Computed values

KZnSb (space group P63/mmc) | r2SCAN+rVV10 | G-modulus: 22 GPa | Young's modulus (Y): 54 GPa
MoCr₂Co₂Be₁₈ (space group Fd3̄m, cubic) | r2SCAN meta-GGA (remark: the magnetic order is undecided) | net magnetization: 0.21 μ_B/atom
BaCaO₂ (space group P6₃/mmc, hexagonal) | HSEsol | atomic volume: 16.4 Å³/atom
Na₃SbO₃ (space group P3̄, trigonal) | DFT (PBE) | ρ: 3.10 g/cm³ | formation energy with respect to competing phases: 88 meV per atom | cohesive energy (E_coh): 3.64 eV atom⁻¹
Na3SrNbO5 (space group C2/m) | r2SCAN+rVV10 | ΔH_f: -2.54 eV atom⁻¹
lithium selenogallate (space group I4̄2d, tetragonal) | DD-RSH-CAM with spin-orbit coupling | theoretical band gap E_g: 3.64 eV; vs observed: band gap = 3.4 eV (powder, optical band gap)
LuIr₄B₄ (space group P4₂/nmc, tetragonal) | r2SCAN meta-GGA | net magnetization: 0.00 μ_B/atom
Rb2Sr(O2)2 (space group I-42d) | DD-r2SCANH with spin-orbit coupling | theoretical band gap E_g: 6.25 eV
tetragonal Mn2PtSn (space group I-4m2) | DFT (PBE) | ρ: 11.13 g/cm³ | formation energy with respect to competing phases: 148 meV per atom | cohesive energy (E_coh): 4.27 eV atom⁻¹ | N(E_F): 0.48 per eV per atom
BaAg₂O₂ (space group I4₁/amd, tetragonal) | r2SCANh | net magnetization: 0.00 μ_B/atom
Ra₂MnCl₆ (space group R3̄, rhombohedral) | r2SCAN+U | ΔH_f: -2.44 eV atom⁻¹
MgSn(OH)₆ (space group R3, rhombohedral) | r2SCAN+U+rVV10 | ρ: 3.52 g/cm³; vs observed: MgSn(OH)6 (schoenfliesite, Pn-3): density = 3.483 g/cm³